Calculated properties

Compound  Space group  System  Theory  Result  experiment
Hg3TeI4  Cc  -  r2SCAN+rVV10  shear modulus 6 GPa; Young's modulus 15 GPa  -
Ba3ZnTiWO9  P63mc  -  hybrid DFT (HSE06)  electronic permittivity 4.11; lowest optical vibration at Γ 43 cm⁻¹; highest vibration at Γ, with the longitudinal shift 851 cm⁻¹  -
Os1 Ta3 W2  Cmmm, No. 65  -  DFT (r2SCAN)  bulk modulus 277 GPa  -
Nb2MoSi  P42/nbc  (110) surface  DFT (r2SCAN)  work function 3.57 eV  -
B1 Cr1 W1  Pnma, No. 62  (210) slab  the study of adsorption in HSE06 (starting from r2SCAN's structures)  adsorption energy of H by HSE06 -1.14 eV  -
Bi7 Nb1 S48 Sb24  Cm, No. 8  -  r2SCAN+rVV10  energy of formation -0.34 eV per atom  -
calcite lutetium borate  -  -  DFT (r2SCAN)  volume 11.3 Å³ per atom  volume = 11.31 Å³/atom (diffraction)
yttrium(III) selenide  Fddd, No. 70  -  hybrid DFT (HSE06)  calculated band gap 2.16 eV  -
Ag1 In1 S5 Zn3  C222_1, No. 20  (011) slab  r2SCAN+rVV10  surface energy 0.60 J/m²  -
Eu1 H6 Pr1 Ru1  F-43m, No. 216  -  DFT (r2SCAN)  volume 11.3 Å³ per atom  -
Cr10 O15 Sr1  Cmce, No. 64  -  DFT (r2SCAN)  density 5.23 g/cm³; energy above competing phases 61 meV/atom; cohesive energy 5.43 eV/atom; states at Fermi level 0.29 per eV per atom  -
RbCdHfF7  Cmcm  -  DFT (r2SCAN)  energy of formation -3.45 eV per atom  -
dolomite-type SrSn(BO3)2  R-3, No. 148  -  hybrid DFT (HSE06)  energy of formation -2.50 eV per atom  -
Ag4 Se4 Zr1  I-42m, No. 121  -  HSEsol  volume 25.3 Å³ per atom  -
thoreaulite (SnTa2O6)  -  oxygen on the tin site  the study of a defect (r2SCAN, against HSE06's band edges, with one trapped carrier's self-interaction removed)  defect's formation energy in mid-gap, under the growth that favours it 3.33 eV; defect's formation energy in mid-gap on its cheapest site, under the growth that favours it 3.33 eV  -
Hg3 In2 Se6  R3, No. 146  -  r2SCAN+rVV10  volume 28.8 Å³ per atom  -